DFT results

With r2SCAN, we obtain for a 2D sheet of trigonal B₂CTe (space group P3m1, no. 156) (1L nanosheet) a calculated E_gap of 0.00 eV.

Calculations on the point defect Tiᵢ⁰ in tetragonal TiAg (space group P4/nmm, no. 129) (supercell size: 32 atoms) with LDA yield a density of electronic states g(E) within roughly 0.4 eV on either side of the Fermi level of 0.633 states/eV per atom.

Calculations on the point defect Cu_Ag in monoclinic AgAl₆ (space group C2/m, no. 12) (1 of 4 replaced) with PBE (remark: doubtful: it includes the strain energy of another functional's geometry) yield a substitution energy of -0.21 eV.

With PBEsol, we obtain for a slab cut parallel to the (001) plane of AuSn₄ (approximately 10 Å thick, with Sb on the outermost Sn sites) (remark: doubtful) a density of electronic states g(E) within roughly 0.2 eV on either side of the Fermi level of 0.338 states/eV per atom.

With PET-OMat-S (machine-learned potential), we obtain for the (0001) surface of Lu (space group P63/mmc) (13.7 Å film) a surface energy σ of 0.87 J/m^2.

Calculations on Te substituting for As (next to 1 Sn and 3 Zn) in ZnSnAs2 (space group R3m) (1 in 14) with PBEsol yield a substitution energy of -0.04 eV.

With PBE, we obtain for the (001) surface of VO₂(B) (thickness t = 18.5 Å) a surface energy σ of 0.36 J/m^2.

With r2SCAN, we obtain for a 2D sheet of Zr₂TiSnS₅Se₃ (remark: doubtful: it includes the strain energy of another functional's geometry) a mixing energy relative to isostructural Zr₂Sn₂S₅Se₃ and Zr₂Ti₂S₅Se₃ sheets of 9.108 meV atom⁻¹.

With PET-OMat-S (machine-learned potential), we obtain for Sn2SiGe (space group Imm2) a V/N of 28.9 A^3/atom.

With r2SCAN, we obtain for monoclinic Ag₂Au₃In₅ (space group Pm, no. 6) a formation energy per atom of -0.14 eV atom⁻¹.

Calculations on SrHfCd4Sb4 (space group P2/m) with MACE-MPA-0 (machine-learned potential) (remark: doubtful: it relaxed to a cell whose proportions differ from the given one's by over 8%) yield an isotropic shear modulus μ (Hill approximation) of 11.66 GPa, a VRH-averaged elastic modulus E of 32.02 GPa, a highest Gamma-point phonon wavenumber of the calculated cell of 135.8 cm^-1, a Hill-averaged Poisson ratio of 0.374, a longitudinal sound velocity vl (polycrystalline) of 2.859 km/s and a vt (polycrystal) of 1.283 km/s.

Calculations on the (110) surface of B2 MgAu (space group Pm3̄m, no. 221) (thickness t = 4.6 Å) with PBEsol yield a ⟨dNN⟩ of 2.779 angstrom, a z_max − z_min of the slab's atomic positions of 2.496 angstrom and a shortest interatomic distance d_min of 2.779 angstrom.

Calculations on the point defect Mn_Si in zincblende SiGe (space group F4̄3m, no. 216) (1 of 27 replaced) with LDA (remark: doubtful: it includes the strain energy of another functional's geometry) yield a substitution energy of 2.11 eV.

With PBE, we obtain for the point defect S_N in hexagonal MoN (space group P6₃/mmc, no. 194) (1 of 16 replaced) a substitution energy of 1.89 eV.

Calculations on hexagonal MoC (space group P6₃/mmc, no. 194) with PBE (remark: doubtful) yield an avg. Fermi velocity vF of 3.546 10⁵ m/s.

With HSE06@PBE, we obtain for the (100) surface of SnSiO4 (space group Pmn21) (7.4 Å film) a calculated Eg^dir of 2.235 eV.

With PBEsol, we obtain for the (112̄0) surface of trigonal TiCuAl₃ (space group P3m1, no. 156) (thickness t = 8.3 Å) a density of electronic states g(E) within roughly 0.2 eV on either side of the Fermi level of 0.717 states/eV per atom.

Calculations on monoclinic Na₄BaSrCd₂Sb₄ (space group Pm, no. 6) with r2SCAN yield an isotropic shear modulus μ (Hill approximation) of 15.31 GPa, a VRH-averaged elastic modulus E of 39.38 GPa, a highest Gamma-point phonon wavenumber of the calculated cell of 189.0 cm^-1, a mixing energy relative to Na₂SrCdSb₂ and Na₂BaCdSb₂ in the Pmc21 structure of 1.696 meV atom⁻¹, a Hill-averaged Poisson ratio of 0.286 and a longitudinal sound velocity vl (polycrystalline) of 3.311 km/s.

With PBE, we obtain for the (101̄0) surface of trigonal ZrTi₂N₃ (space group P3̄m1, no. 164) (thickness t = 5.4 Å) a density of electronic states g(E) within roughly 0.2 eV on either side of the Fermi level of 0.556 states/eV per atom.

With SevenNet-0 (machine-learned potential), we obtain for the point defect V_Ga⁰ (site 2 of 2) in hexagonal Ag₃Li₃Ga₂ (space group P6̄m2, no. 187) (pure-element reservoirs, 24-atom supercell) a ΔEf of 0.95 eV.

Calculations on the (112̄0) surface of rhombohedral ZrNbC₂ (space group R3̄m, no. 166) (thickness t = 6.4 Å) with r2SCAN yield a surface energy σ of 3.23 J/m^2.

With PBE, we obtain for the point defect Zn_In (site 1 of 5) in triclinic In₅GaP₂As₄ (space group P1, no. 1) (1 of 10 replaced) a lattice parameter a of 4.209 angstrom, a unit-cell edge length b of 7.346 angstrom, a unit-cell parameter c of 11.26 angstrom, an average distance from the dopant site to its 4 nearest neighbors of 2.457 angstrom and a change in cell volume per atom of -2.532 %.

Calculations on As substituting for S in sulvanite-type Cu3TaS4 (space group P-43m) (12.5% As) with r2SCAN yield a lattice parameter a of 5.512 angstrom, an average distance from the dopant site to its 4 nearest neighbors of 2.447 angstrom and a change in cell volume per atom of 0.943 %.

With PBE, we obtain for the (010) surface of monoclinic Sb₂SeTe₂ (space group Cm, no. 8) (thickness t = 4.2 Å) a VBM depth below vacuum of 4.98 eV.

With PBE, we obtain for a 2D sheet of orthorhombic GeSe (1L nanosheet) a VBM depth below vacuum of 4.46 eV. In experiments on GeSe (orthorhombic (GeS-type, Pnma)), the ionisation energy is 5.47 eV (photoemission).

Calculations on a neutral H interstitial in hcp Cu (space group P63/mmc) (36-atom cell, from the pure elements) with PBE (remark: doubtful) yield a ΔEf of 0.47 eV.

With PBEsol, we obtain for the point defect Ta_W in hexagonal WN (space group P6₃mc, no. 186) (1 of 18 replaced) a density of electronic states g(E) within roughly 0.4 eV on either side of the Fermi level of 0.651 states/eV per atom.

Calculations on tetragonal ScTaO₄ (space group I4₁md, no. 109) with PBEsol yield a formation energy per atom of -3.22 eV atom⁻¹.

With PBE+D2, we obtain for rhombohedral Sb₂SSeTe (space group R3m, no. 160) (remark: doubtful: it includes the strain energy of another functional's geometry) a formation energy per atom of -0.22 eV atom⁻¹.

With r2SCAN, we obtain for a 2D sheet of Ge₄H (F substitution at the outermost H sites) an electron affinity of 6.93 eV.

Calculations on the (101̄0) surface of hexagonal SiC (space group P6₃/mmc, no. 194) (thickness t = 7.4 Å) with PBEsol yield a surface energy σ of 3.28 J/m^2. In experiments on SiC (hexagonal, P63mc), the mean surface energy is 3 J/m².

With optB88-vdW, we obtain for a 2D sheet of trigonal HfNb₃S₈ (space group P3̄m1, no. 164) (2-layer stack) an electron work function of 5.61 eV.